{"compound": "triclinic MgGa2SSe3", "space_group": "P1", "method": "PBEsol+D3", "volume [Å3/atom]": 23}
{"compound": "monoclinic SrCoAl2", "space_group": "P21/m", "method": "PET-OMat-S (machine-learned potential)", "volume [Å3/atom]": 21}
{"compound": "trigonal Zr2PtS6", "space_group": "P-31m", "system": "under biaxial strain of +2% in the (0001) plane", "method": "r2SCAN+D3(BJ)", "volume [Å3/atom]": 22}
{"compound": "trigonal CuZnO2", "space_group": "P3m1", "system": "uniaxial strain ε = -2% along [1-100]", "method": "DFT (r2SCAN)", "volume [Å3/atom]": 12}
{"compound": "tetragonal PbCdSe2", "space_group": "P4/mmm", "method": "PET-OMat-S (machine-learned potential)", "volume [Å3/atom]": 27}
{"compound": "monoclinic Cr2Pd3Pt5", "space_group": "Pm", "system": "spins antiparallel between neighbouring (001) planes", "method": "HSE12s", "remark": "doubtful", "volume [Å3/atom]": 15}
{"compound": "tetragonal Sr2Ir", "space_group": "I4/mcm", "method": "DFT (r2SCAN)", "volume [Å3/atom]": 30}
{"compound": "orthorhombic InAlSe3", "space_group": "Cmc21", "system": "under biaxial strain of -1.5% in the (010) plane", "method": "r2SCAN+D3(BJ)", "volume [Å3/atom]": 25}
{"compound": "orthorhombic dimanganese boride", "space_group": "Fddd", "system": "under biaxial strain of -1.5% in the (100) plane", "method": "DFT (r2SCAN)", "volume [Å3/atom]": 8, "experiment": "unstrained Mn2B (I4/mcm): volume = 9.29 Å³/atom (diffraction)"}
{"compound": "tetragonal Nb2Pt3", "space_group": "I4/mmm", "method": "optB88-vdW", "volume [Å3/atom]": 16}
{"compound": "tetragonal Pd5Ni2Sb", "space_group": "I4/mmm", "method": "PET-OMat-S (machine-learned potential)", "volume [Å3/atom]": 15}
{"compound": "monoclinic Ca2Zr3O8", "space_group": "C2/m", "method": "rigid-ion Morse (force field)", "volume [Å3/atom]": 15}
{"compound": "rhombohedral BaNiCl6", "space_group": "R-3m", "system": "external pressure of 1 GPa", "method": "PET-OMAD-S (machine-learned potential)", "volume [Å3/atom]": 22}
{"compound": "Ru3RhPt2", "space_group": "P3m1", "method": "DFT-PBEsol", "volume [Å3/atom]": 14}
{"compound": "trigonal Cr2TaWN4", "space_group": "P3", "method": "PET-OMat-S (machine-learned potential)", "volume [Å3/atom]": 11}
{"compound": "rhombohedral ZnInAsSe", "space_group": "R3m", "system": "under biaxial strain of +1.5% in the (0001) plane", "method": "hybrid DFT (HSE06)", "volume [Å3/atom]": 27}